Simulation summary

Calculations on Si3GeSn2 (space group P3m1) with DFT-LDA (remark: without LO-TO splitting) yield a highest phonon wavenumber at q = 0 (without LO–TO splitting) of 465 1/cm. With PET-OMAD-S (machine-learned potential), we obtain for Cd5S3Te2 (space group C2) a Debye temperature from elastic constants of 185.3 K. With r2SCAN+D3(BJ)-ATM, we obtain for AlSc5N6 (space group Cmmm) a heat of formation of -2.05 eV/atom. Calculations on BiSc6As2Se3 (space group C2/m) with HSE06 hybrid DFT (remark: without LO-TO splitting) yield a highest phonon wavenumber at q = 0 (without LO–TO splitting) of 296 1/cm. Calculations on Bi2SrO4 (space group R-3m) with DFT-LDA yield a heat of formation of -1.97 eV/atom. With HSE06 hybrid DFT, we obtain for Ga2Co3B2 (space group Cmmm) a DOS within ~0.2 eV of E_F of 0.361 states/eV per atom. Calculations on Bi4Rh4SeS3 (space group R3) with HSE06 hybrid DFT yield a V/N of 19.7 Å^3/atom. Calculations on InCaGeH (space group P3m1) with r2SCAN meta-GGA yield a mass per unit volume of 4.663 g/cm^3, a mean NN distance of 2.245 Å, a cell parameter a of 4.336 Å, a unit-cell edge length c of 4.998 Å and an average distance from the In site to its first coordination shell of 1.902 Å. With SCAN+rVV10, we obtain for NiSi2P3 (space group Imm2) (+3% uniaxial strain along [100], other dimensions held) a DOS within ~0.2 eV of E_F of 0.263 states/eV per atom. With r2SCAN meta-GGA, we obtain for Mg4Zn3O7 (space group I4/mmm) (-1.5% biaxial strain in the (001) plane) an E(ε) − E(0) of 4.519 meV per atom and an avg. in-plane stress (+ = tension) of -5.160 GPa. With HSE06 hybrid DFT, we obtain for hexagonal diamond silicon (space group P63/mmc) (-1% uniaxial strain along [0001]) a computed bandgap of 0.94 eV. Measurements on unstrained Si (4-layer polytype, P63/mmc) find a band gap of 1.2 eV (optical transmission). With HSE06 hybrid DFT, we obtain for FeCoS2 (space group P-4m2) a computed bandgap of 0.00 eV. Calculations on La4Ba2SO7 (space group R3m) (+3% biaxial strain in the (0001) plane) with HSE06 hybrid DFT yield a (0001) out-of-plane strain of -2.090 %. With r2SCAN meta-GGA, we obtain for PbSi2CGe2 (space group P3m1) a heat of formation of 0.37 eV/atom. Calculations on AgCuIn2Se4 (space group I-4) (at 4 GPa) with PBE0-1/3 yield a computed direct band gap of 2.247 eV. In experiments on AgCuIn2Se4 (alloy, I-42d), the band gap is 1.09 eV (film, 300 K, optical transmission). With HSE06+BSE, we obtain for Sc2HfO5 (space group C2/c) a binding energy E_b of the lowest-energy direct exciton of 0.658 eV, a lowest bright exciton energy of 5.433 eV and a refractive index n at 589 nm with electron-hole interaction of 2.127. With DFT (PBEsol), we obtain for Hf2CuSb3 (space group P-4m2) a V/N of 21.0 Å^3/atom. In experiments on it, the volume is 22.03 Å³/atom (diffraction). With DFT (PBEsol), we obtain for KAlBiH (space group P3m1) a V/N of 25.9 Å^3/atom. Calculations on ZnPb2SnTe4 (space group P2/m) with optPBE-vdW yield a DOS within ~0.2 eV of E_F of 0.169 states/eV per atom. With PET-OMat-S (machine-learned potential), we obtain for Mg2SnTl2Te4 (space group C2/m) a heat of formation of -0.54 eV/atom. With HSE06 hybrid DFT, we obtain for BiYO4 (space group C2/c) (on the lattice of LaBiO4) a computed direct band gap of 2.061 eV. Calculations on Sn5Ge4Si (space group Imm2) (+0.75% shear strain between [001] and [100]) with r2SCAN meta-GGA yield a wavenumber of the lowest-lying optical phonon at the Brillouin zone centre (negative if imaginary) of 38.96 1/cm. Calculations on ZrCaGeO5 (space group P-1) with DFT-LDA yield a V/N of 12.8 Å^3/atom. With r2SCAN+D3(BJ)-ATM, we obtain for Zn5SSe4 (space group I-4m2) a direction-averaged hole mass m_h (harmonic mean) of 0.306 m_0. Calculations on InGaAlAs3 (space group P3m1) (-3% uniaxial strain along [0001]) with r2SCAN meta-GGA yield a V/N of 24.2 Å^3/atom. With DFT (PBEsol), we obtain for ZnAlGaSe3Te (space group P1) a v_L (polycrystal) of 3.801 km/s, a S-wave velocity of the polycrystalline material of 2.192 km/s and a Debye temperature from elastic constants of 247.3 K. With r2SCAN meta-GGA, we obtain for Zn3CdMg2O6 (space group P3m1) (+1.6% biaxial strain in the (10-10) plane, other dimensions held) (remark: without LO-TO splitting) a highest phonon wavenumber at q = 0 (without LO–TO splitting) of 611 1/cm. Calculations on Ga2Fr2Sb2O (space group C2/m) with r2SCAN meta-GGA yield a computed direct band gap of 0.687 eV. Calculations on NbTaSr2O7 (space group Cm) (-1.5% biaxial strain in the (001) plane) with B1WC yield a computed direct band gap of 5.808 eV. Calculations on Pb2Tl2S3 (space group C2/m) (-1% biaxial strain in the (001) plane) with r2SCAN+rVV10+SOC yield a V/N of 27.2 Å^3/atom. Calculations on ZnV3C2 (space group P63/mmc) with HSE06 hybrid DFT yield a computed bandgap of 0.00 eV. Calculations on SnMo5 (space group P2/m) with PET-MAD-S 1.6 (machine-learned potential) yield a V/N of 16.4 Å^3/atom.